Computed values

Calculations on LiSi2N3 (Cmc21) with r²SCAN yield a total magnetic moment per atom of 0.0 μ_B/atom.
Calculations on In18GeSb6S35 (Pm) with HSEsol yield a mass density of 4.87 g/cm³.
Calculations on NaNi2GaO6 (Pmm2) with r²SCAN+U+rVV10 yield an elastic shear modulus of 34 GPa and a Young's modulus (Y) of 88 GPa.
Calculations on YPd5Tl (Cmmm) with r²SCAN yield an average volume per atom of 17 Å³/atom.
Calculations on rock-salt YTe (Fm-3m) with r²SCAN yield an average volume per atom of 29 Å³/atom. Measurements on it find a volume of 28.57 Å³/atom (diffraction).
With r²SCAN, we obtain for Sm2Ni2In (Cmmm) a bulk elastic modulus of 78 GPa.
Calculations on NaAlO2 (Pna21) with r²SCAN yield an average volume per atom of 12 Å³/atom.
Calculations on Ag15GaAl16Se24S8 (P1) (no spin) with r²SCANh yield a mass density of 4.66 g/cm³.
With r²SCAN+rVV10, we obtain for Cu2CdSnTe3S (Cm) an average volume per atom of 27 Å³/atom.
Calculations on MoIrPt2 (I4/mmm) with r²SCAN (remark: the magnetic order is undecided) yield a total magnetic moment per atom of 0.1 μ_B/atom.
With r²SCAN+U+rVV10, we obtain for iron sesquioxide (C2/m) a mass density of 4.82 g/cm³ and an E_hull (compound itself excluded from the hull) of 57 meV atom⁻¹. As measured, Fe2O3 (haematite, R-3c) has a density of 5.3 g/cm³ (specific gravity).
With r²SCAN, we obtain for Aurivillius-phase calcium bismuth titanate (Cmc21) a bulk elastic modulus of 93 GPa.